Calculated properties

Formula & Space group & System & measured & Functional & Remark & Calculated E$_g$ [eV] \\
\hline
B2 lead telluride & - & at a pressure of 1.5 GPa & PbTe (phase not stated) at ambient pressure: band gap = 0.32 eV (300 K, conduction band minimum at L) & DFT-HSE06 & - & 0.00 \\
Mg$_2$MnIBr$_5$ & Cm, No. 8 & collinear AFM, moments changing sign from one (110) plane to the next & - & r2SCAN+rVV10 & - & 3.18 \\
Li$_2$Ba$_2$AsBi & P$\bar{6}$m2, No. 187 & constrained to the Li$_2$Ba$_2$SbBi lattice & - & DFT (LDA) & - & 0.59 \\
InSeF & C2/m, No. 12 & - & - & DSH & - & 2.43 \\
ScNiBi$_2$ & P4/nmm, No. 129 & - & - & DFT-r2SCAN & - & 0.00 \\
lapieite (CuNiSbS$_3$) & - & - & - & DFT-HSE06 & - & 1.42 \\
cubic PbCu2Dy & Fm-3m, #225 & - & - & PBEsol+SOC & - & 0.00 \\
Na2CaBr4 & I4/mmm & - & - & DFT-HSE06 & - & 4.31 \\
InGaAl4N2As4 & C2/m & - & - & DFT-r2SCAN & - & 0.00 \\
Na$_2$MgZnF$_6$ & R3, No. 146 & - & - & DFT-HSE06 & - & 7.35 \\
MoSTe & Imma, No. 74 & - & - & DFT-HSE06 & - & 0.00 \\
CuAuSn & I4/mmm, No. 139 & +3.6% strain applied along the [100] axis & - & DFT-HSE06 & - & 0.00 \\
Ti$_6$MoFe & I4/mmm, No. 139 & - & - & DFT-HSE06 & - & 0.00 \\
Au12Sn3Sb & Fmm2 & - & - & SOGGA & - & 0.00 \\
Ag2MnSnS4 & I-4 & - & Ag2MnSnS4 (monoclinic): band gap = 2.0 eV & PBEsol+DMFT & - & 0.93 \\
GaAl3As4 & R3m & -2% biaxial strain in the (0001) plane & unstrained Ga0.25Al0.75As (alloy, F-43m): band gap = 2.0 eV (300 K, indirect, Schottky barrier photoresponse) & HSEsol & - & 1.79 \\
C4H5N3O2 & P1 & - & - & DSH & - & 5.13 \\
TeSbCl & P3m1, No. 156 & - & - & HSE06+D3 & - & 1.64 \\
SnF$_2$O$_3$S$_2$ & P3$_1$21, No. 152 & - & - & HSE06+D3(BJ) & - & 1.07 \\
Rb$_2$LiPF$_6$ & Fm$\bar{3}$m, No. 225 & - & - & DD-RSH-CAM & - & 7.98 \\
Li$_8$ZrSnO$_8$ & Amm2, No. 38 & - & - & GW (G0W0@HSE06) & - & 6.30 \\
BiAsO4 & I41/amd & - & - & DFT-HSE06 & doubtful: two programs disagree under PBEsol & 4.87 \\
CdI2-type titanium ditelluride & - & +1% strain applied along the [11$\bar{2}$0] axis & unstrained TiTe2 (P-3m1): band gap = 0 eV (metallic, no gap) & vdW-DF2 & - & 0.00 \\
C$_4$H$_6$N$_6$O$_3$ & C2/c, No. 15 & - & - & r2SCANh & - & 3.18 \\